{"formula": "In₃Ni", "sg": "P3̄m1", "case": "(101̄0) face, spin polarisation off", "xc": "RPBE", "E_surf [J/m2]": 0.48}
{"formula": "FeAsP", "sg": "P2₁2₁2₁", "case": "(102) face", "xc": "DFT (r2SCAN)", "non-dissociative H₂ adsorption energy with the r2SCAN functional [eV]": -0.76}
{"formula": "ZrOs2Si2", "sg": "Pbca", "xc": "DFT (r2SCAN)", "magnetic moment per atom [Bohr magnetons per atom]": 0.00}
{"formula": "V₂Si₄O₁₃", "sg": "C2", "xc": "r2SCAN+U", "E_f [eV atom⁻¹]": -2.75}
{"formula": "Al₃K₃Cs₆H₄F₁₄", "sg": "Immm", "xc": "DFT (r2SCAN)", "magnetic moment per atom [Bohr magnetons per atom]": 0.00}
{"formula": "Lu₂OF₄", "sg": "P4₂/m", "xc": "DFT (r2SCAN)", "volume per atom [Å3/atom]": 13.3}
{"formula": "Cs₄Mo₄TeO₃₂S₇", "sg": "P3", "xc": "r2SCAN+U", "remark": "the magnetic order is undecided", "magnetic moment per atom [Bohr magnetons per atom]": 0.25}
{"formula": "Mg4CdO5", "sg": "R-3m", "xc": "hybrid DFT (HSE06)", "n-type Fermi surface complexity factor Nv*K* from HSE06": 1, "smallest principal electron effective mass (HSE06) [m_e]": 0.44, "maximum eigenvalue of the electron effective mass tensor at the HSE06 level [m_e]": 0.75, "HSE06 minimum direct CB1–CB2 splitting near the CBM [eV]": 2.51, "assured Fermi surface complexity factor for electrons from HSE06": 1, "assured conduction-band density of states effective mass at the HSE06 level [m_e]": 0.49}
{"formula": "InDy₃Se₆", "sg": "Pnnm", "xc": "DFT (r2SCAN)", "E_f [eV atom⁻¹]": -1.79}
{"formula": "BiAgBa₂O₆", "sg": "Fm3̄m", "xc": "DFT (r2SCAN)", "theoretical band-gap energy [eV]": 0.00}
{"formula": "GaTi₄Ge₃Sb₃Te", "sg": "P4̄m2", "case": "(001) face, slab: large", "xc": "RPBE", "Ead of Cl using RPBE [eV]": 0.26}
{"formula": "Ta₂Hf₅C₆O₂", "sg": "R3̄m", "case": "pH: 7", "xc": "a Pourbaix diagram (r2SCAN, with tabulated energies of ions and oxides)", "ΔG_pbx (pH 7, 1.23 V) [eV atom⁻¹]": 5.37, "proportion of atoms other than O and H forming aqueous or gaseous species at 1.23 V and pH 7 [%]": 46, "volume ratio of oxygen-containing solid products to the parent phase at pH 7 and 1.23 V": 1.4}
{"formula": "Mo₃Bi₂O₁₂", "sg": "Pbcn", "measured": "Mo3Bi2O12 (P21/c): band gap = 2.88 eV", "xc": "hybrid DFT (HSE06)", "theoretical direct band gap [eV]": 4.43, "theoretical E_gap with SO coupling [eV]": 3.60}
{"formula": "Zn₁₂Hf₄Sr₂Na", "sg": "R3m", "xc": "r2SCAN+rVV10", "magnetic moment per atom [Bohr magnetons per atom]": 0.00}
{"formula": "In₄TiZr₃Si₆Te₂", "sg": "P2₁/m", "xc": "r2SCAN+rVV10", "magnetic moment per atom [Bohr magnetons per atom]": 0.00}
{"formula": "CuRhP2O7", "sg": "P21", "xc": "r2SCAN+rVV10", "E_f [eV atom⁻¹]": -1.74}